DFT results

trigonal SnMoS3Te [P3m1] by HSE06+D3(BJ) (remark: without LO-TO splitting) => highest-frequency Γ mode without LO–TO splitting 470 1/cm
tetragonal Cd4ZnSeTe4 [I-4m2], (001) biaxial strain, ε∥ = -2.25%, ε⊥ = 0 by PET-MAD-S 1.6 (machine-learned potential) (remark: without LO-TO splitting) => highest-frequency Γ mode without LO–TO splitting 196 1/cm
monoclinic intermetallic VTa2Nb2 [C2/m] by GGA-PBEsol (remark: without LO-TO splitting) => highest-frequency Γ mode without LO–TO splitting 197 1/cm
CaPdAlSi2 [I-4m2], +3.6% biaxial strain in the (100) plane by HSE (remark: without LO-TO splitting) => highest-frequency Γ mode without LO–TO splitting 389 1/cm
cubic intermetallic MgIrCuAl [F-43m] by rev-vdW-DF2 (remark: without LO-TO splitting) => highest-frequency Γ mode without LO–TO splitting 332 1/cm
hexagonal intermetallic PtAg [P-6m2] by PET-OMAD-S (machine-learned potential) (remark: without LO-TO splitting) => highest-frequency Γ mode without LO–TO splitting 180 1/cm
trigonal TiMoS2Te2 [P3m1], strained +3% in shear between [11-20] and [0001] by rVV10 (remark: without LO-TO splitting) => highest-frequency Γ mode without LO–TO splitting 374 1/cm
tetragonal platinum phosphide (Pt3P2) [P-4m2] by GGA-PBEsol (remark: without LO-TO splitting) => highest-frequency Γ mode without LO–TO splitting 414 1/cm
tetragonal TaMoVCrC2 [P4mm], under uniaxial strain of +2% in the [110] direction by r²SCAN (remark: without LO-TO splitting) => highest-frequency Γ mode without LO–TO splitting 714 1/cm
orthorhombic Sn2Si2CGe3 [Amm2], under uniaxial strain of -4.5% in the [001] direction by r²SCAN (remark: without LO-TO splitting) => highest-frequency Γ mode without LO–TO splitting 539 1/cm
rhombohedral intermetallic Nb2Fe3Sn2 [R3m], in the Nb2Ru3Sn2 lattice by MACE-MPA-0 (machine-learned potential) (remark: without LO-TO splitting) => highest-frequency Γ mode without LO–TO splitting 176 1/cm
Pb2SiGe3 [Cm] by GGA-PBEsol (remark: without LO-TO splitting) => highest-frequency Γ mode without LO–TO splitting 359 1/cm
trigonal TiPt2S2Se4 [P3m1], (0001) biaxial strain, ε∥ = -1.5%, ε⊥ = 0 by r2SCAN+D3(BJ) (remark: without LO-TO splitting) => highest-frequency Γ mode without LO–TO splitting 347 1/cm
cubic molybdenum tin oxide (MoSnO4) [P2_13] by CHGNet 0.3.0 (machine-learned potential) (remark: without LO-TO splitting) => highest-frequency Γ mode without LO–TO splitting 820 1/cm; vs observed: MoSnO4 (P213): highest zone-centre phonon = 911 cm⁻¹ (nanostructure, Raman)
cubic intermetallic MgHfPtZn [F-43m], (001) biaxial strain, ε = -1.5% by HSE12s (remark: without LO-TO splitting) => highest-frequency Γ mode without LO–TO splitting 279 1/cm
tetragonal intermetallic CuAuSn [I4/mmm], under uniaxial strain of +4.5% in the [110] direction by GGA-PBEsol (remark: without LO-TO splitting) => highest-frequency Γ mode without LO–TO splitting 185 1/cm